Calculated properties

crystal & symmetry & case & method & remark & result & measured \\
\hline
monoclinic Ni$_3$WGeSi$_3$ & No. 6 & - & DFT (r2SCAN) & - & electronic density of states near the Fermi level (within about 0.2 eV) 0.407 states/eV per atom & - \\
gallium(III) antimonide & - & under biaxial strain of +2.4% in the (110) plane, other dimensions fixed & DFT-LDA & without LO-TO splitting & highest Γ-point phonon frequency 215 1/cm & unstrained GaSb (zinc blende, F-43m): highest zone-centre phonon 225.6 cm⁻¹ (Raman scattering) \\